HSEsol predicts that Pb3S2Te in I4/mmm, tetragonal (-0.5% axial strain in the [001] direction) has a calculated smallest direct gap of 0.322 eV.
PW91 gives Sc2GaAlO6 in R3, rhombohedral (constrained to the Sc2InAlO6 lattice) a calculated smallest direct gap of 3.597 eV.
HSE06@PBE gives CdSnO2 in Pm a calculated smallest direct gap of 1.246 eV.
HSEsol predicts that Ba2ZrTiO6 in P4/mmm, tetragonal has a calculated smallest direct gap of 3.778 eV.
r²SCAN+rVV10 predicts that Mg2CdPbO4 in P4mm, tetragonal has a calculated smallest direct gap of 1.345 eV.
HSE06@PBE gives HfZrO4 in P-4m2, tetragonal a calculated smallest direct gap of 6.364 eV.
HSE06@PBE predicts that CsO in Immm, orthorhombic (+3% axial strain in the [001] direction) has a calculated smallest direct gap of 3.483 eV.
revPBE+D3(BJ) gives AgBiPCl in Pmn21, orthorhombic a calculated smallest direct gap of 0.762 eV.
DFT (LDA) gives Sn2GeSi5 in Cmm2, orthorhombic (remark: doubtful: the gap is so narrow that the bands may be crossed or inverted) a calculated smallest direct gap of 0.161 eV.
GW (G₀W₀@PBEsol) gives ZrSn2GeO8 in Cmm2, orthorhombic a calculated smallest direct gap of 3.529 eV.
HSE06@PBE predicts that In5Ga3Se8 in P3m1, trigonal has a calculated smallest direct gap of 1.016 eV.
PBE0@PBE gives InGa3Al2P6 in P-4m2 (-3% biaxial strain in the (110) plane) a calculated smallest direct gap of 2.483 eV.
RPBE predicts that Sr2TiSnO6 in P4/mmm, tetragonal (constrained to the Ba2TiSnO6 lattice) has a calculated smallest direct gap of 2.639 eV.
GW (G₀W₀@PBE) predicts that zinc-blende AlP in F-43m, cubic has a calculated smallest direct gap of 4.046 eV. Experimentally, AlP (F-43m) has a smallest direct gap of 3.62 eV (experimental value from Madelung's handbook).
r²SCANh predicts that In4AsN3 in P-43m, cubic (remark: doubtful: the k-mesh, or the interpolation on it, may be too coarse) has a calculated smallest direct gap of 0.243 eV.
DFT (PBEsol) predicts that cotunnite (PbCl2) (under biaxial strain of +2.25% in the (010) plane) has a calculated smallest direct gap of 3.777 eV. Experiment gives PbCl2 (Pnma) a band gap of 4.86 eV (probably a direct gap, at an unstated temperature, from optical spectra, on microcrystals embedded in NaCl).
PBE0@PBE gives cubic WO3 (under biaxial strain of +1% in the (001) plane) a calculated smallest direct gap of 3.745 eV. As measured, unstrained WO3 (P21/c) has a smallest direct gap of 3.5 eV (direct optical gap, photoelectrochemical).
HSE06@PBE predicts that Li2TaNbO6 in R3 (-1% uniaxial strain along [0001]) has a calculated smallest direct gap of 5.528 eV.
rev-vdW-DF2 predicts that W2SSe3 in P-3m1, trigonal (P-3m1-ordered, unlike-pair fraction 5%) has a calculated smallest direct gap of 1.500 eV.
mBJ predicts that BeZnO2 in Pmn21 (-2% biaxial strain in the (001) plane) has a calculated smallest direct gap of 4.052 eV.
hybrid DFT (HSE06) gives W2Mo2S3Se5 in P3m1, trigonal a calculated smallest direct gap of 1.550 eV.
GW (G₀W₀@PBE) predicts that Al4AsP3 in P-43m, cubic (biaxially strained by +1.5% in the (111) plane, cell otherwise fixed) has a calculated smallest direct gap of 1.884 eV.
HSE06@PBE gives CaSrO4 in I422, tetragonal (+3% axial strain in the [001] direction) a calculated smallest direct gap of 4.868 eV.
LAK gives a sheet of Hf4S3Te3Se2 (remark: doubtful: the gap is so narrow that the bands may be crossed or inverted) a calculated smallest direct gap of 0.048 eV.